- orthorhombic YPdRuO5 in Pbam: r²SCAN volume 11.9 Å³ per atom
- ZrSbF7 in Cmme: r²SCAN+rVV10 volume 13.6 Å³ per atom
- orthorhombic ordered Ba0.5Ca0.5AuAs in Pnnm: r²SCAN volume 25.1 Å³ per atom
- NaLiCuOF2 in P21/m: r²SCAN volume 10.5 Å³ per atom
- Ag3RhHfO5 in Pc: r²SCAN volume 14.0 Å³ per atom
- orthorhombic ordered Sc0.2Ga0.8N in Pmn2_1: r²SCAN volume 11.5 Å³ per atom
- Pd3V2O10 in P42/mnm: r²SCAN+rVV10 volume 10.2 Å³ per atom
- hexagonal SrAgSb in P6_3/mmc: r²SCAN+rVV10 volume 28.0 Å³ per atom; vs lab value: volume = 27.93 Å³/atom (diffraction)
- monoclinic ScAlZrSe5 in C2/m: r²SCAN+rVV10 volume 25.5 Å³ per atom
- monoclinic SrLa2NiTe5 in Cm: r²SCAN volume 33.2 Å³ per atom
- triclinic CuHgF7 in P-1: r²SCAN volume 14.7 Å³ per atom
- cubic Ni9Rh4In3 in P-43m: r²SCAN volume 13.2 Å³ per atom
- CuCoIn2Se5 in Pm: r²SCAN+rVV10 volume 24.1 Å³ per atom
- trigonal Ag2ZnPtS4 in P3m1: r²SCAN+rVV10 volume 19.5 Å³ per atom
- monoclinic La2ZnRhSe6 in P2_1/c: r²SCAN+rVV10 volume 22.8 Å³ per atom
- IrAg in Pmmn: r²SCAN volume 15.6 Å³ per atom